First-principles data

Compound, Symmetry, Method, Atomic volume [Å³/atom], lab value
η2-AlCu, "C2/m, #12", EAM (force field), 13, volume 14.03 Å³/atom (diffraction)